Simulation summary

PET-OMat-S (machine-learned potential) gives BiSc2AlO6 (R3, #146) a VRH shear modulus G of 65.88 GPa, a Hill Young's modulus EH of 173.7 GPa, an elastic tensor component C11 of 276.3 GPa, an elastic tensor component C12 of 134.9 GPa, an elastic tensor component C13 of 105.7 GPa and an elastic tensor component C33 of 209.6 GPa.

PET-OMat-S (machine-learned potential) gives dicobalt arsenide (P4/nmm, #129) a VRH shear modulus G of 45.07 GPa, a Hill Young's modulus EH of 123.6 GPa, an elastic tensor component C11 of 234.6 GPa, an elastic tensor component C12 of 96.18 GPa, an elastic tensor component C13 of 112.1 GPa and an elastic tensor component C33 of 357.0 GPa.

MACE-MPA-0 (machine-learned potential) gives BaCa2Bi2 (Cmc21) a VRH shear modulus G of 15.70 GPa and a Hill Young's modulus EH of 39.68 GPa.

PET-OMAD-S (machine-learned potential) predicts that Ga3AlBi4 (R3m, #160) has a VRH shear modulus G of 16.88 GPa, a Hill Young's modulus EH of 44.39 GPa, an elastic tensor component C11 of 67.05 GPa, an elastic tensor component C12 of 28.67 GPa, an elastic tensor component C13 of 24.40 GPa and an elastic tensor component C33 of 70.70 GPa.

MACE-MPA-0 (machine-learned potential) predicts that YAlN2 (P3m1) has a VRH shear modulus G of 83.68 GPa, a Hill Young's modulus EH of 217.3 GPa, an elastic tensor component C11 of 304.1 GPa, an elastic tensor component C12 of 139.9 GPa, an elastic tensor component C13 of 82.89 GPa and an elastic tensor component C33 of 399.3 GPa.

vdW-DF-C09 predicts that open-framework silicon (Si24) has a VRH shear modulus G of 43.75 GPa, a Hill Young's modulus EH of 110.7 GPa, a Poisson's ratio from the Hill-averaged bulk and shear moduli of 0.265, a HV (empirical estimate) of 6.607 GPa and a longitudinal sound speed in the polycrystalline material of 8.060 km/s. As measured, Si (Fd-3m) has a shear modulus of 64.1 GPa, a Young's modulus of 170 GPa, a Vickers hardness of 12 GPa and a longitudinal speed of sound of 9101 m/s, or 9.101 km/s. As measured, Si (phase not stated) has a Poisson's ratio of 0.22 (isotropic average).

SevenNet-l3i5 (machine-learned potential) gives CoCu (P-6m2, #187) a VRH shear modulus G of 67.54 GPa, a Hill Young's modulus EH of 182.0 GPa, an elastic tensor component C11 of 291.4 GPa, an elastic tensor component C12 of 172.7 GPa, an elastic tensor component C13 of 117.0 GPa and an elastic tensor component C33 of 396.2 GPa.

SevenNet-0 (machine-learned potential) gives La2NbVO8 (I-4, #82) a VRH shear modulus G of 33.79 GPa, a Hill Young's modulus EH of 92.14 GPa, an elastic tensor component C11 of 169.0 GPa, an elastic tensor component C12 of 109.9 GPa, an elastic tensor component C13 of 79.41 GPa and an elastic tensor component C33 of 146.0 GPa.

MACE-MPA-0 (machine-learned potential) predicts that HoIr2Sn2 (I4/mmm, #139) has a VRH shear modulus G of 35.01 GPa, a Hill Young's modulus EH of 96.56 GPa, an elastic tensor component C11 of 148.4 GPa, an elastic tensor component C12 of 113.8 GPa, an elastic tensor component C13 of 120.5 GPa and an elastic tensor component C33 of 217.4 GPa.

Stillinger-Weber (force field) predicts that Zn4SSeTe2 (P3m1) has a VRH shear modulus G of 34.07 GPa, a Hill Young's modulus EH of 90.25 GPa, an elastic tensor component C11 of 152.9 GPa, an elastic tensor component C12 of 75.21 GPa, an elastic tensor component C13 of 53.02 GPa and an elastic tensor component C33 of 116.9 GPa.

PET-OMat-S (machine-learned potential) gives In2AlSb2As (P3m1, #156) a VRH shear modulus G of 21.73 GPa, a Hill Young's modulus EH of 55.97 GPa, an elastic tensor component C11 of 76.75 GPa, an elastic tensor component C12 of 31.13 GPa, an elastic tensor component C13 of 23.42 GPa and an elastic tensor component C33 of 86.56 GPa.

PET-MAD-S 1.6+D3(BJ) (machine-learned potential) predicts that In2SeS (P-6m2, #187) has a VRH shear modulus G of 16.12 GPa, a Hill Young's modulus EH of 41.22 GPa, an elastic tensor component C11 of 73.16 GPa, an elastic tensor component C12 of 26.15 GPa, an elastic tensor component C13 of 12.89 GPa and an elastic tensor component C33 of 42.73 GPa.